Calculated properties

formula, space group, system, functional, remark, result, experiment
gallium aluminum nitride GaAl₅N₆, Pm, -, GGA-PBEsol, -, transverse speed of sound in a polycrystal 5.578 km/s; elastic Debye temperature 839.1 K, -
hexagonal CsMgCl3, P63/mmc, -, GW (G₀W₀@PBE), -, calculated band gap 7.7 eV, band gap 8.5 eV
HfGeSi2O8, I-4m2, -, GGA-PBE, -, calculated smallest direct gap 1.606 eV, -
Ni-Ga-Al compound Ni₅Ga₂Al₃, P4/mmm, -, PET-OMat-S (machine-learned potential), without LO-TO splitting, highest zone-center phonon 347 cm⁻¹, -
tin titanium sulfide SnTi₃S₈, P-4, -, GGA-PBEsol, -, lowest optical phonon at the zone centre (negative if imaginary) 54.42 cm⁻¹, -
LaO₄Sb, Cmc2₁, -, GGA-PBE, doubtful, hole mass (harmonic mean over directions) 1.931 m_e, -
cubic Cs3Sb, Fm-3m, -2.4% uniaxial strain along [110], HSE06@PBE, -, calculated smallest direct gap 1.781 eV, "unstrained Cs3Sb (alloy, Fd-3m): band gap 1.6 eV (300 K)"
trigonal K₃NaO₈Se₂, -, under uniaxial strain of -1.5% in the [1-100] direction, r²SCAN, without LO-TO splitting, highest zone-center phonon 930 cm⁻¹, -
magnesium zinc oxide Mg₅Zn₂O₇, C2/m, -, r²SCAN, -, volume 9 Å³ per atom, -
alpha-Ti, P6₃/mmc, -, r²SCAN, -, bulk modulus 118 GPa, "bulk modulus 107.3 GPa (hcp, single crystal, 298 K, adiabatic)"
strontium gold arsenide SrAu₂As₂, P4/nmm, -, GGA-PBEsol, -, formation energy -0.5 eV per atom, -
InGaMgO4, R3m, +1% uniaxial strain along [0001], GGA-PBEsol, -, volume 12 Å³ per atom, -
Li6ZnCl8, Fm-3m, -, MACE-MPA-0 (machine-learned potential), -, formation energy -1.8 eV per atom, -
GeMnTe₄Tl₂, I-42m, -, GGA-PBE, -, largest spin moment on one atom 3.970 μB, -
Nb-Ru-Mo compound NbRuMo₂, Fm-3m, -, GGA-PBEsol, -, density 10.47 g/cm³; mean distance to the nearest neighbour 2.708 Å; lattice constant a 6.255 Å; mean distance from the Ru site to its 8 nearest neighbours 2.708 Å, -
tantalum selenide TaSe₂, P6₃/mmc, -, GGA-PBEsol, -, density of states within about 0.2 eV of the Fermi level 0.774 states/eV per atom, -